DFT results

Crystal & Symmetry & Case & experiment & Method & Remark & Result \\
\hline
Ag₄Lu & I4/m & - & - & r2SCAN & - & ρ 10.82 g/cc; signed distance to the hull of all other phases (positive above) -15 meV/atom; E_coh per atom 3.36 eV atom⁻¹; D(EF) 0.32 per eV per atom \\
Cd₄SeTe₃(001) slab & Pmm2 & - & - & r²SCAN+rVV10 & - & γ_surf 0.47 J m-2 \\
Ga₈Ge₂O₁₅ & C2/m & wavelength: 633, thickness: 10 & - & r2SCAN & - & reflectance contrast between polarisations at 633 nm 15 points; spectrally averaged (400–700 nm) volume-normalised absorption of a small nanosphere in water 7.8 μm² per μm³; spectrally averaged (700–1350 nm) volume-normalised absorption of a small nanosphere in water 21.0 μm² per μm³; avg. imaginary dielectric constant from band-to-band transitions (800–2500 nm) 1.9 \\
AgAuMgSiTe₄ & I-4 & temperature: 600, bands: hse06, carriers: electrons, doping: 19 & - & perturbation theory (r²SCAN) & - & ε_inf specified in the AMSET settings 9.3 \\
PPtSc & F-43m & - & - & r²SCAN+rVV10 & - & volume 17.9 Å³/atom \\
GaLiO₆Ti₂ & Cm & - & - & r2SCAN & - & ion-clamped dielectric constant (r²SCAN) 4.63 \\
Cr₃Ga₂O₁₂ & R-3 & - & - & r2SCAN & - & volume 14.4 Å³/atom \\
Tc₂ZnZr & Fm-3m & - & - & r²SCAN+rVV10 & - & volume 15.5 Å³/atom \\
TlNbS3 & P21/c & - & - & r²SCAN+rVV10 & - & heat of formation -0.92 eV atom⁻¹ \\
AlNbO₃ & P-6m2 & - & - & HSE06 & - & calculated minimum direct band gap 2.62 eV; calculated band gap with SOC 2.19 eV \\
HfNO₁₃Sc₃Si₄ & P2/m & - & - & r2SCAN & - & volume 11.6 Å³/atom \\
LuNiO3 & P21/c & - & volume = 10.31 Å³/atom (diffraction) & r²SCAN+U & - & volume 10.3 Å³/atom \\
La3Al2I4 & P-3m1 & - & - & r2SCAN & - & calculated VBM–CBM gap 0.00 eV \\
NaBi3S5 & C2/c & - & - & r²SCAN+rVV10 & - & volume 25.9 Å³/atom \\
BaMg₂O₇Si₂ & Cmcm & - & - & r²SCAN, harmonic & - & lowest zone-center optical phonon frequency from r2SCAN (imaginary modes shown as negative) 65 cm^-1; highest Γ-point phonon frequency without LO-TO splitting (r2SCAN) 1030 cm^-1; lowest cell-doubling phonon frequency (r2SCAN, negative if imaginary) 37 cm^-1; r²SCAN minimum phonon frequency (negative if imaginary, otherwise set to 0) 0 cm^-1; highest frequency in the r²SCAN phonon dispersion 1079 cm^-1; mode-averaged phonon frequency ω_avg from the r2SCAN meta-GGA 448 cm^-1 \\
BaTe3O8 & P42/m & - & - & HSE06+D3 & - & volume 13.5 Å³/atom \\
Al₃Ru & I4/mmm & - & - & r2SCAN & - & G 77 GPa; Young's modulus 199 GPa \\
As₃Hg₄P₅ & P1 & temperature: 300 & - & Boltzmann equation in r²SCAN+rVV10 & - & BTE-calculated mean phonon thermal conductivity κph at room temperature using the r²SCAN functional 0.91 W m⁻¹ K⁻¹; ⟨Γ/ω⟩ (phonon BTE, r2SCAN, 300 K) 2.67 %; off-diagonal fraction κOD/κL at room temperature (BTE, r2SCAN) 6.96 % \\
Ag₁₇Ba₂ & R-3m & - & - & r2SCAN & - & smallest principal plasma frequency ħω_p 3.60 eV; intermediate-to-maximum principal plasma frequency ratio 0.79; fraction of incident solar radiation absorbed by a flat surface 20 %; localized surface plasmon resonance quality factor −ε1/ε2 at 1064 nm 1.08; reflectance (1064 nm) 82 %; reflectance contrast between polarisations at 1064 nm 12 points \\
Ba8Fe7GaSi4O28 & P2 & element: O & - & r2SCAN & - & average screening-induced shift of the oxygen 1s level 1.70 eV \\
AgPSr & P6₃/mmc & - & - & r²SCAN+rVV10 & - & B0 64 GPa \\
Bi₄Nb₁₂O₁₃Ta₆ & P4/mmm & - & - & r2SCAN & the magnetic order is undecided & max. atomic moment 0.27 μ_B; μ0M 0.02 T; modulus of the electron spin polarization P(EF) 2 %; energy gain of the FM state over the most stable alternative spin configuration 0.0 meV per magnetic atom \\
NaB12 & I-42m & - & - & r2SCAN & - & B0 197 GPa \\
CoIrRe₃ & Cmcm & - & - & r2SCAN & - & ρ 19.57 g/cc; signed distance to the hull of all other phases (positive above) 86 meV/atom; E_coh per atom 7.00 eV atom⁻¹; D(EF) 0.47 per eV per atom \\